How well do first-principles methods describe HfPdSi (Pnma)?

Volume. Calculations give 16 Å³/atom with DFT-r2SCAN, 16.05 Å³/atom with DFT-HSE06, 15.42 Å³/atom with DFT (LDA), 15.89 Å³/atom with r2SCAN+rVV10, 15.77 Å³/atom with PET-MAD-S 1.6+D3(BJ) (machine-learned potential), 16.3 Å³/atom with MACE-MPA-0 (machine-learned potential), 15.77 Å³/atom with PET-OMAD-S (machine-learned potential), 16.32 Å³/atom with SevenNet-0 (machine-learned potential), 15.73 Å³/atom with DFT-PBEsol, 15.74 Å³/atom with PET-OMat-S+D3(BJ) (machine-learned potential), 15.94 Å³/atom with HISS, 15.73 Å³/atom with AM05, 15.8 Å³/atom with SevenNet-l3i5+D3(BJ) (machine-learned potential) and 16.3 Å³/atom with DFT-PBE. Experiment gives 16.05 Å³/atom (diffraction).